Simulation summary

Within r²SCAN, the point defect Sr_Y in YSc4AlN6 (space group P2/m) (substitution level 1/4) is found to have a calculated largest energy gap near the Fermi level of 0.803 eV and a calculated energy of the lowest unoccupied state relative to the highest occupied state of 0.000 eV.
The point defect S_Se in a sheet of TeSe2 (substitution level 1/24) was studied in r²SCAN (remark: doubtful: it includes the strain energy of another functional's geometry), where its substitution energy equals 0.11 eV.
P substituting for Se (site 1 of 3) in La8Ge3Se5 (space group R-3m) (1 in 10) was studied in r²SCAN, where its DOS near EF (about ±0.4 eV) equals 0.260 states/eV per atom.
Within GGA-PBEsol, the (10-10) face of PtNi3 (space group R-3m) (film thickness 6.8 Å) is found to have a DOS near EF (about ±0.2 eV) of 1.718 states/eV per atom, a spin polarisation of the electronic states near the Fermi level of -71.27 % and a maximum site-projected spin moment of 0.832 Bohr magnetons.
Within LDA, the (110) face of Y2NiF8 (space group C2/m) (film thickness 11.0 Å) (remark: doubtful: it includes the strain energy of another functional's geometry) is found to have a surface energy of 1.25 J/m2.
Within PBEsol+DMFT, CaCoOS (space group Cmc21) is found to have a largest persistent d-electron local moment in the paramagnet of 2.782 Bohr magnetons and a maximum instantaneous local moment of a d shell of 2.826 Bohr magnetons.
Au6AgSn8 (space group R-3) was studied in SCAN, where its DOS near EF (about ±0.4 eV) equals 0.379 states/eV per atom.
Within HSE, ZnPbF6 (space group R-3) is found to have a calculated minimum direct energy gap of 4.191 eV.
Within HSE, Si substituting for S (site 4 of 6) in NbS3-I (space group P-1) (1 in 24) is found to have a calculated largest energy gap near the Fermi level of 0.930 eV and a calculated energy of the lowest unoccupied state relative to the highest occupied state of 0.930 eV. Experimentally, undoped NbS3 (P-1) has a band gap of 1.0 eV (photoconduction edge).
Within HSE, LaPtAlSi2 (space group I4mm) is found to have a DOS near EF (about ±0.4 eV) of 0.273 states/eV per atom.
Within rev-vdW-DF2, the (100) face of aluminium sulphide (space group C2/m) (film thickness 22.3 Å) is found to have a VBM depth below vacuum of 6.31 eV.
Within GGA-PBEsol, BaCoGa6 (space group P4/mmm) is found to have a DOS near EF (about ±0.4 eV) of 0.504 states/eV per atom.
Within GGA-PBEsol, a neutral P-on-Sb antisite in In5P3Sb2 (space group C2) (40-atom cell, from the pure elements) is found to have a defect formation energy of -0.19 eV.
Within r²SCAN, the point defect V_Y^0 in YCoBN (space group P4/nmm) (32 atoms/cell) is found to have a DOS near EF (about ±0.4 eV) of 0.479 states/eV per atom.
Within LDA, a (0001) film of Al (about 14 Å thick, with In for the outermost Al) (remark: doubtful) is found to have a DOS near EF (about ±0.2 eV) of 0.485 states/eV per atom.
The point defect V_Pd^0 (site 3 of 5) in CrPd14Te (space group P4/mmm) (32 atoms/cell) was studied in OFR2, where its DOS near EF (about ±0.4 eV) equals 1.354 states/eV per atom, its spin polarisation of the electronic states near the Fermi level equals -1.31 % and its maximum site-projected spin moment equals 0.722 Bohr magnetons.